First-principles data

formula; symmetry; system; theory; remark; result; observed
yttrium indium iodide (YInI6); C2, #5; 2D form, 3-layer-thick film; DFT (LDA); -; electron affinity 5.01 eV; -
CoNi3Al3; Imm2; -; DFT-PBEsol; -; bulk modulus 167 GPa; -
BaAl2Ti2O8; P-3; neutral Ti-on-Al antisite, 26-atom cell; DFT-HSE06; -; "calculated widest gap near the Fermi level 4.825 eV; calculated gap between filled and empty levels 0.372 eV; net spin moment of the cell 1 μB; largest spin moment on one atom 0.608 μB"; -
Co2AsPS2; Pm, #6; -; PBEsol+DMFT; -; "largest lasting moment of a d shell in the paramagnet 0.049 μB; largest instantaneous moment of a d shell 1.314 μB"; -
potassium tantalum oxide; Cmmm, #65; neutral oxygen vacancy (VO) (site 2 of 3), 40 atoms per supercell; DFT-HSE06; doubtful: the moment doesn't fit the electron count, so bands are partly filled on this k-mesh; "calculated widest gap near the Fermi level 2.647 eV; calculated gap between filled and empty levels 0.000 eV; net spin moment of the cell 1 μB; largest spin moment on one atom 0.120 μB"; KTaO3 (Pm-3m): band gap 3.6 eV (n-type)
Mg-Pt-Ga compound Mg6PtGa2; P-62m, #189; (10-10) slab, 20.1 Å thick film; r2SCAN+D3(BJ); -; work function 3.94 eV; -
MnNiS4; C2/m; -; r2SCAN+rVV10; -; formation energy -0.63 eV/atom; -
AgSnSb; F-43m; (110) surface, 11.9 Å film; TASK; doubtful: so small a gap may close between the k-points; calculated band gap 0.02 eV; -
BiZn2Ti2La4As3O4; Fmm2, #42; -; HSEsol; -; density of states within about 0.4 eV of the Fermi level 0.346 states/eV per atom; -
MgTi5; P-6m2; neutral Ti vacancy (site 2 of 3), 24-atom cell; DFT-HSE06; -; density of states within about 0.4 eV of the Fermi level 0.735 states/eV per atom; -
potassium platinum gold oxide (K5PtAuO2); P4/mmm, #123; neutral potassium vacancy (VK) (14-fold site), relative to the pure elements, supercell of 36 atoms; DFT-PBEsol; -; formation energy 1.04 eV; -
Nb-Mo-Zn compound Nb2MoZn; P4/mmm, #123; -; DFT-HSE06; -; calculated band gap 0.00 eV; -
Ir-Rh compound Ir5Rh; Amm2, #38; (110) slab, 6.9 Å thick film; BLYP; -; calculated band gap 0.00 eV; -
Sr-Au-Zn-Sn compound SrAu2ZnSn; I-4m2, #119; (100) slab, 4.4 Å thick film; PET-OMAD-S (machine-learned potential); -; surface energy 0.78 J/m2; -
Hg3Se2Cl2; I2_13, #199; bismuth incorporated on the selenium sublattice (BiSe), 1/8 substitution; SevenNet-0 (machine-learned potential); -; substitution energy 0.33 eV; -
Co-In-Ga-Al compound Co8InGaAl6; Fmmm, #69; -; DFT-r2SCAN; -; volume 11.7 Å³/atom; -
Ir-Co compound Ir4Co5; I4/mmm, #139; (110) slab, 11.0 Å thick film; optPBE-vdW; doubtful: it includes the strain energy of another functional's geometry; surface energy 2.79 J/m2; -
Heusler GaMnCo2; -; neutral cobalt vacancy (VCo), relative to the pure elements, supercell of 32 atoms; SevenNet-l3i5 (machine-learned potential); -; formation energy 0.88 eV; -
SnGeS3; P2_1/c, #14; 2D form, 1L nanosheet; r2SCAN+rVV10; -; calculated smallest direct gap 2.228 eV; bulk SnGeS3 (P21/c): band gap 2.23 eV
BaPt3; R-3m; (10-10) surface, 7.9 Å film; r2SCAN+SOC; -; work function 3.92 eV; -
nickel technetium bromide (NiTcBr6); P-31m, #162; neutral bromine self-interstitial (Br(i)), 24 atoms per supercell; rev-vdW-DF2; -; net spin moment of the cell 2 μB; -
Ba2Ca2PBiO; I4mm, #107; neutral calcium self-interstitial (Ca(i)), relative to the pure elements, supercell of 35 atoms; PET-OMat-S (machine-learned potential); -; formation energy 2.06 eV; -
Mg-La-Ga compound Mg9LaGa3; P-1, #2; -; DFT-r2SCAN; -; "lattice constant a 5.730 Å; lattice constant b 7.543 Å; lattice constant c 7.563 Å"; -
Ni-Co-Pd-Pt compound Ni2Co4PdPt; Pm, #6; -; EAM (force field); -; volume 12.1 Å³/atom; -
Ir-Pt-Sn compound IrPt2Sn4; R-3m, #166; -; DFT-PBEsol; -; formation energy -0.43 eV/atom; -
Ti2WNi; P4/mmm; (110) surface, 10.9 Å film; DFT-r2SCAN; -; surface energy 2.45 J/m2; -
yttrium nickel germanide (YNiGe2); Cmcm, #63; (001) slab, 6.2 Å thick film; DFT-PBEsol; -; density of states within about 0.2 eV of the Fermi level 0.818 states/eV per atom; -
Hf-Mo-Pd compound Hf2MoPd; P4/mmm, #123; (110) slab, 9.3 Å thick film; DFT-HSE06; -; calculated band gap 0.00 eV; -
CdGa2GeO6; C2/c; (001) surface, 5.2 Å film; DFT-PBEsol; -; ionization energy 6.84 eV; -
Ca2Br3Cl; Pm, #6; silver incorporated on the calcium sublattice (AgCa) (next to 5 Br and 1 Cl), 1/8 substitution; MACE-MPA-0 (machine-learned potential); doubtful; substitution energy 5.41 eV; -
scandium indium gallium nitride (ScIn2GaN4); Cm, #8; magnesium incorporated on the scandium sublattice (MgSc), 1/4 substitution; DFT-PBEsol; -; substitution energy 3.09 eV; -
yttrium scandium indium nitride (Y2Sc5InN8); C2/m, #12; cadmium incorporated on the yttrium sublattice (CdY), 1/6 substitution; DFT-HSE06; -; "calculated widest gap near the Fermi level 1.655 eV; calculated gap between filled and empty levels 0.000 eV"; -